At the PBE level, cinnabar CdTe shows an atomic volume of 32 Å3/atom. As measured, CdTe (F-43m) has a volume of 34.01 Å³/atom (diffraction). According to MACE-MPA-0 (machine-learned potential), CaSrTi$_{2}$O$_{6}$ [Pmm2, #25] (uniaxially strained by +2.25% along [100]) has an E(ε) − E(0) of 3.853 meV per atom and a uniaxial stress (+ tensile, − compressive) of 4.492 GPa. At the LAK level, spherocobaltite (CoCO$_{3}$) shows a calculated bandgap of 1.6 eV. According to PW91, wurtzite Si$_{0.5}$Ge$_{0.5}$ [P6$_{3}$mc, #186] (under biaxial strain of +2.4% in the (10$\bar{1}$0) plane) has a wavenumber of the lowest-lying optical phonon at the Brillouin zone centre (negative if imaginary) of 75.31 cm^-1. According to PBE+D3(BJ), CaCdI$_{4}$ [C2/m, #12] has a ρ of 4.872 g/cm3, a mean NN distance of 3.034 Å, a lattice parameter along the a axis of 14.05 Å, a unit cell dimension b of 4.329 Å, a unit-cell edge length c of 7.516 Å and a cell angle beta (conventional cell) of 100.2 °. At the optB88-vdW level, ordered GeS$_{0.5}$Se$_{0.5}$ [Pmn2$_{1}$, #31] (under an applied pressure of 4.5 GPa) shows a calculated bandgap of 0.6 eV. Experimentally, GeS0.5Se0.5 (alloy, Pnma) at ambient pressure has a band gap of 1.38 eV (polarised absorption and photoreflectance). At the PBE+D3(BJ) level, ordered AlSe$_{0.75}$S$_{0.25}$ [P3m1, #156] shows a wavenumber of the lowest-lying optical phonon at the Brillouin zone centre (negative if imaginary) of 21.52 cm^-1 and a one-third of the trace of the high-frequency dielectric tensor of 6.552. According to PET-OMat-S (machine-learned potential), Cu$_{2}$In$_{3}$Sn [Amm2, #38] has an atomic volume of 21 Å3/atom. At the PET-OMat-S (machine-learned potential) level, NbMo$_{5}$N$_{6}$ [C2/m, #12] (uniaxially strained by -3% along [001]) shows an atomic volume of 10 Å3/atom. According to non-SCC DFTB (tight binding), SiO2 [P6422] (+4.5% uniaxial strain along [1-100]) has an atomic volume of 13 Å3/atom. When unstrained SiO2 (P6222) is measured, the volume is 13.23 Å³/atom (diffraction). At the GLLB-SC level, Na$_{2}$SiO$_{3}$ [Cmc2$_{1}$, #36] (under biaxial strain of -2.4% in the (010) plane) shows a conduction-band effective mass of 0.54 mₑ. At the rev-vdW-DF2 level, PtPdSe4 [P21/c] (+1% biaxial strain in the (001) plane) shows an average in-plane stress (tensile positive) of 1.101 GPa.